{"compound": "HfVS2Se2", "space_group": "C2/m", "method": "rVV10", "volume [Å³ per atom]": 21.8}
{"compound": "ScZn₃", "space_group": "P6₃/mmc, #194", "method": "DFT-PBEsol", "volume [Å³ per atom]": 15.7}
{"compound": "BaPd2P2", "space_group": "I4/mmm", "method": "optB88-vdW", "volume [Å³ per atom]": 21.0}
{"compound": "HgZn₄Te₅", "space_group": "I-4m2, #119", "method": "Stillinger-Weber (force field)", "volume [Å³ per atom]": 29.4}
{"compound": "CaAuCuSi2", "space_group": "F222", "method": "r²SCAN+D3(BJ)", "volume [Å³ per atom]": 17.1}
{"compound": "AgHg₂AlTe₄", "space_group": "I-42m, #121", "method": "DFT-PBEsol", "volume [Å³ per atom]": 32.1}
{"compound": "LaIr", "space_group": "P6₃/mmc, #194", "method": "DFT-PBEsol", "volume [Å³ per atom]": 24.3}
{"compound": "Sr₄Te₃", "space_group": "R-3m, #166", "method": "LC-ωPBE", "volume [Å³ per atom]": 40.7}
{"compound": "Rb4TlBr5", "space_group": "I4", "method": "DFT-PBEsol", "volume [Å³ per atom]": 39.0}
{"compound": "MgZn2AsClI2", "space_group": "Pm", "method": "DFT-PBEsol", "volume [Å³ per atom]": 29.3}
{"compound": "CaSnSSe", "space_group": "Pmm2", "method": "DFT-PBEsol", "volume [Å³ per atom]": 24.6}
{"compound": "GePb₂Te₃", "space_group": "P-3m1, #164", "method": "r²SCAN0", "volume [Å³ per atom]": 31.5}
{"compound": "KSrRhH6", "space_group": "F-43m", "system": "+1% biaxial strain in the (110) plane", "method": "DFT-r2SCAN", "volume [Å³ per atom]": 13.0}
{"compound": "Ti₃W", "space_group": "Pm-3n, #223", "method": "PET-MAD-S 1.6 (machine-learned potential)", "volume [Å³ per atom]": 16.7}
{"compound": "Ta₄Au", "space_group": "Fmmm, #69", "system": "biaxial ε∥ = -1%, (010) plane", "method": "PET-OMAD-S (machine-learned potential)", "volume [Å³ per atom]": 17.3}
{"compound": "BaCu₂O₂", "space_group": "I4₁/amd, #141", "system": "at a pressure of 6 GPa", "expt.": "BaCu2O2 (I41/amd) at ambient pressure: volume = 16.48 Å³/atom (diffraction)", "method": "PET-MAD-S 1.6 (machine-learned potential)", "volume [Å³ per atom]": 15.3}
{"compound": "HgPb₃Se₃Te", "space_group": "R3m, #160", "method": "mBEEF", "volume [Å³ per atom]": 34.1}
{"compound": "Be₅ZnO₆", "space_group": "P31m, #157", "method": "DFT-PBEsol", "volume [Å³ per atom]": 7.6}
{"compound": "MgZnSSe", "space_group": "R3m", "system": "-1.6% biaxial strain in the (10-10) plane", "method": "DFT-r2SCAN", "volume [Å³ per atom]": 22.3}
{"compound": "MnNi₂AuN", "space_group": "P4/mmm, #123", "method": "DFT-HSE06", "volume [Å³ per atom]": 12.0}
{"compound": "MgS", "space_group": "P42/mnm", "expt.": "MgS (Fm-3m): volume = 17.61 Å³/atom (diffraction)", "method": "optB88-vdW", "volume [Å³ per atom]": 24.4}
{"compound": "NiB", "space_group": "P21/m", "expt.": "NiB (Cmcm): volume = 8.02 Å³/atom (diffraction)", "method": "DFT-PBEsol", "volume [Å³ per atom]": 7.8}
{"compound": "La₆Al₃Ga₂Ge", "space_group": "C2, #5", "method": "DFT-HSE06", "volume [Å³ per atom]": 28.7}
{"compound": "Ag₃As₁₁", "space_group": "Cm, #8", "method": "DFT-HSE06", "volume [Å³ per atom]": 25.3}
{"compound": "BaAu₂GaIn", "space_group": "F222, #22", "method": "DFT-PBEsol", "volume [Å³ per atom]": 24.1}
{"compound": "Sc2GaAlN4", "space_group": "I-4", "system": "+0.8% biaxial strain in the (001) plane", "method": "DFT-PBEsol", "volume [Å³ per atom]": 12.5}
{"compound": "Mg₂ScPd", "space_group": "F-43m, #216", "method": "AM05+SOC", "volume [Å³ per atom]": 18.5}
{"compound": "PtAg3", "space_group": "Pm-3m", "method": "DFT-PBEsol", "volume [Å³ per atom]": 16.1}
{"compound": "Sc₂GeS", "space_group": "I-42d, #122", "method": "DFT-r2SCAN", "volume [Å³ per atom]": 26.6}
{"compound": "AgGaSTe", "space_group": "Cc, #9", "method": "r²SCAN+D3(BJ)+SOC", "volume [Å³ per atom]": 25.3}
{"compound": "BaSnN₂", "space_group": "P4/nmm, #129", "method": "DFT-PBEsol", "volume [Å³ per atom]": 17.6}
{"compound": "TiNbSe₄", "space_group": "P2/m, #10", "system": "biaxial ε∥ = -2%, (001) plane", "method": "rVV10", "volume [Å³ per atom]": 22.0}